First-principles data

K2MoO3S (C2/m, #12)
functional: r2SCAN
volume: 20.4 Å³ per atom

Ni2Al2Si (P-3m1, #164)
functional: r2SCAN
formation energy: -0.55 eV per atom

Mo7O(P2O7)6 (Pm, #6)
functional: r2SCAN+U
density: 3.35 g/cm³
energy above competing phases: 36 meV/atom

NaBaCeBiO6 (F-43m, #216)
functional: HSE06
calculated least direct gap: 3.60 eV

CuP2O6 (C2/c, #15)
functional: r2SCAN
calculated least direct gap: 2.38 eV

tetragonal SrSnO3 (I4/mcm, #140)
functional: r2SCAN
density: 6.38 g/cm³
energy above competing phases: 7 meV/atom
cohesive energy: 5.19 eV/atom
observed: SrSnO3 (perovskite, Pnma): density = 6.434 g/cm³ (from unit-cell volume)

Rb2HgO2 (I4/mmm, #139)
functional: HSE06
calculated band gap: 3.52 eV

wolframite-type MnReO4 (P2/c)
functional: r2SCAN
remark: the magnetic order is undecided
largest atomic moment: 3.99 μB
magnetisation: 0.70 T
lead of parallel spins over the best other order: -5 meV per magnetic atom

Na6MgS4 (P63mc), compare: mixture
functional: PBEsol
band gap in PBEsol: 2.46 eV

KLaTa2O7 (Amm2, #38)
functional: r2SCAN
density: 6.46 g/cm³
energy above competing phases: 51 meV/atom
cohesive energy: 6.89 eV/atom

CsKCd2F6 (Pmc2_1, #26)
functional: r2SCAN+rVV10
net magnetic moment: 0.00 μB per atom

V7Pd (Im-3m, #229)
functional: PBE
density: 7.08 g/cm³
energy above competing phases: 7 meV/atom
cohesive energy: 5.24 eV/atom
states at Fermi level: 0.99 per eV per atom

MgNi2H3 (Cmce)
functional: r2SCAN
density: 5.29 g/cm³
energy above competing phases: -23 meV/atom
cohesive energy: 3.20 eV/atom
states at Fermi level: 0.19 per eV per atom

WMoCr2Rh6 (P2_1/m, #11)
functional: r2SCAN
volume: 13.9 Å³ per atom

La2Pd2AgAl5 (Ibam, #72)
functional: r2SCAN
volume: 20.4 Å³ per atom

Li5SrMgN3 (R3m, #160)
functional: HSE06
calculated least direct gap: 2.99 eV

Mg2MnO3 (I4/mmm)
functional: r2SCAN
formation energy: -2.58 eV per atom

Lu6VSb2 (P-62m, #189), transition: Curie
functional: PBE linear response, Monte Carlo
Curie temperature by linear response: 158 K

GaCl (Cmcm, #63)
functional: PBE
formation energy: -0.74 eV per atom

Y7ScO12 (R-3, #148)
functional: diffusion Monte Carlo on cohesion (with LDA's fixed nodes)
cohesive energy by diffusion Monte Carlo: 7.31 eV per atom

NaCuZrSe3 (Cmcm, #63)
functional: PBE
formation energy: -1.06 eV per atom

Li3AsSe4 (I-42m, #121)
functional: HSE06
volume: 23.9 Å³ per atom

BaMn2Ge2 (I4/mmm, #139)
functional: PBE
density: 6.04 g/cm³
energy above competing phases: 62 meV/atom
cohesive energy: 3.70 eV/atom
states at Fermi level: 0.41 per eV per atom

Mo9H11 (R-3m, #166)
functional: r2SCAN
volume: 8.2 Å³ per atom

BaIr2Ge2 (I4/mmm, #139), spin-paired calculation
functional: r2SCAN
density: 10.38 g/cm³
cohesive energy: 5.50 eV/atom
states at Fermi level: 0.20 per eV per atom

Sc2Ni2Sn (P4/mbm, #127)
functional: PBE
volume: 17.2 Å³ per atom
observed: volume = 17.00 Å³/atom (diffraction)

corundum-type Tm2S3
functional: PBE
volume: 24.5 Å³ per atom
observed: volume = 24.11 Å³/atom (diffraction)

CrVO4-type AlPO4
functional: PBE0
net magnetic moment: 0.00 μB per atom

NaCl (Cmmm, #65)
functional: r2SCAN
density: 1.27 g/cm³
energy above competing phases: 88 meV/atom
cohesive energy: 3.20 eV/atom
observed: NaCl (rock salt, Fm-3m): density = 2.165 g/cm³; NaCl (rock-salt, Fm-3m): cohesive energy = 3.4 eV per atom

Li3Ni4P4 (I4/mmm, #139)
functional: r2SCAN
formation energy: -0.65 eV per atom

RaWO4 (I4_1/a, #88)
functional: PBE
density: 7.08 g/cm³
cohesive energy: 6.34 eV/atom

Li2V5O12 (P1, #1)
functional: r2SCAN+U
volume: 13.9 Å³ per atom